Simulation summary

| Compound | Space group | Case | experiment | Method | Remark | Result |
|---|---|---|---|---|---|---|
| ordered Sn₀.₅Ge₀.₅Se | Cm | neutral V(Sn) (site 2 of 4), 48-atom simulation cell | - | BEEF-vdW | doubtful: the cells may differ in a second way, such as a distortion that only some of them made, so their differences needn't come from the stated change | calculated width of the largest electronic gap close to EF 0.348 eV |
| dinickel orthosilicate spinel | - | Ti(Si), 1-in-4 replacement | - | HSE06 | - | calculated width of the largest electronic gap close to EF 4.396 eV; calculated E_LUMO − E_HOMO 4.396 eV; total spin magnetic moment of the cell 16 Bohr magnetons; largest on-site spin moment 1.737 Bohr magnetons |
| Zn₂Si₃O₈ | C2/m | neutral Siᵢ, 39-atom simulation cell | - | DD-r2SCANH | - | calculated width of the largest electronic gap close to EF 4.061 eV; calculated E_LUMO − E_HOMO 4.061 eV |
| Li₆NCl₃ | P3̄m1 | - | - | DD-r2SCANH | - | calculated width of the largest electronic gap close to EF 4.348 eV; calculated E_LUMO − E_HOMO 4.348 eV |
| CdI2-type silicon(IV) sulfide | - | Ir(Si), 1-in-9 replacement | - | r2SCAN | - | calculated width of the largest electronic gap close to EF 1.660 eV; calculated E_LUMO − E_HOMO 0.000 eV |
| CsCeCdSe₃ | Cmcm | I(Se) (4-fold site), 1-in-18 replacement | undoped CsCeCdSe3 (orthorhombic, Cmcm): band gap = 2.4 eV | B3LYP | doubtful | calculated width of the largest electronic gap close to EF 2.720 eV |
| WMoSe₃Te | P3̄m1 | Sb(Te), 1-in-8 replacement | - | HSE06+D3(BJ) | doubtful: the moment doesn't fit the electron count, so bands are partly filled on this k-mesh | calculated width of the largest electronic gap close to EF 0.720 eV; calculated E_LUMO − E_HOMO 0.000 eV; total spin magnetic moment of the cell 0.500 Bohr magnetons; largest on-site spin moment 0.085 Bohr magnetons |
| SrPbTeO₆ | P312 | neutral Hᵢ, 27-atom simulation cell | - | HSE06 | doubtful: a missing or small moment may come from starting with too little spin, or none | calculated width of the largest electronic gap close to EF 2.537 eV; calculated E_LUMO − E_HOMO 0.000 eV |
| HfPtSe₂Te₂ | - | neutral V(Hf) in a sheet, 36-atom simulation cell | - | HSE03 | - | calculated width of the largest electronic gap close to EF 0.467 eV; calculated E_LUMO − E_HOMO 0.000 eV |
| Cd₄Zn₂Se₅Te | Cm | neutral V(Zn) (next to 3 Se and 1 Te), 36-atom simulation cell | - | HSE06 | doubtful: the moment doesn't fit the electron count, so bands are partly filled on this k-mesh | calculated width of the largest electronic gap close to EF 1.276 eV; calculated E_LUMO − E_HOMO 0.000 eV; total spin magnetic moment of the cell 1.499 Bohr magnetons; largest on-site spin moment 0.527 Bohr magnetons |
| gurimite (barium orthovanadate) | - | Lu(V), 1-in-4 replacement | undoped Ba3V2O8 (R-3m): band gap = 3.57 eV (powder, UV-vis diffuse reflectance) | HISS | - | calculated width of the largest electronic gap close to EF 3.616 eV; calculated E_LUMO − E_HOMO 3.616 eV; total spin magnetic moment of the cell 0.000 Bohr magnetons; largest on-site spin moment 0.870 Bohr magnetons |
| hexagonal delafossite ScCuO₂ | - | - | ScCuO2 (phase not stated): optical gap = 3.3 eV | HSE12s | - | calculated width of the largest electronic gap close to EF 3.972 eV; calculated E_LUMO − E_HOMO 3.972 eV |
| Sn4PtS9Se | Cm | Br substituting for S (site 9 of 9), 11.1% Br | - | HSE06+D3(BJ) | - | calculated width of the largest electronic gap close to EF 1.629 eV; calculated E_LUMO − E_HOMO 0.000 eV |
| Ge₃Si₁₁ | Cm | Mg(Si) (site 4 of 11), with 3.03% magnesium | - | r2SCAN | - | calculated width of the largest electronic gap close to EF 0.501 eV; calculated E_LUMO − E_HOMO 0.000 eV |
| AsP₃ | - | Pb(As) in a sheet, 1-in-12 replacement | - | r2SCAN+rVV10 | - | calculated width of the largest electronic gap close to EF 1.077 eV; calculated E_LUMO − E_HOMO 0.153 eV |
| CsNbP₂O₈ | C2/m | neutral Cuᵢ, 36-atom simulation cell | - | DD-PBE0 | doubtful: a hybrid seldom loses a moment, so this one has probably kept a false state from its start | calculated width of the largest electronic gap close to EF 3.469 eV; calculated E_LUMO − E_HOMO 0.000 eV; total spin magnetic moment of the cell 0.000 Bohr magnetons; largest on-site spin moment 0.253 Bohr magnetons |